Calculated properties

crystal  symmetry  case  method  remark  result  experiment
Sr2CuInO3Te  P4/nmm, #129  -  DFT-HSE06  -  calculated energy gap 1.08 eV  -
GeSi7C2  R3m  -  r²SCAN+SOC  -  electronic density of states near the Fermi level (within about 0.2 eV) 0.070 states/eV per atom  -
TiPd3Au2  Cmmm, #65  -  DFT-PBEsol  -  heat of formation -0.47 eV/atom  -
LuAlB2O6  R-3, #148  -  DFT (LDA)  doubtful  harmonic mean of the directional hole effective masses 2.187 mₑ  -
MoTe2  P-6m2  -  DFT (LDA)  -  calculated energy gap 0.80 eV  MoTe2 (2H hexagonal, P63/mmc): band gap 0.83 eV
Hg4SiGe3  R3m  -  PET-OMat-S (machine-learned potential)  -  volume per atom 27.8 Å^3/atom  -
ScCoIr2B2  Cccm, #66  +1% biaxial strain parallel to (010)  DFT-r2SCAN  -  cell length a 5.236 angstrom; unit-cell parameter b 9.177 angstrom; c-axis lattice parameter 6.074 angstrom; mass per unit volume 11.61 g/cm³; ⟨d_NN⟩ 2.283 angstrom; shortest Sc–X distance (X in the first shell) 3.000 angstrom  -
Rb2Ag2TiSe4  C222  -  DFT-PBEsol  -  heat of formation -0.92 eV/atom  -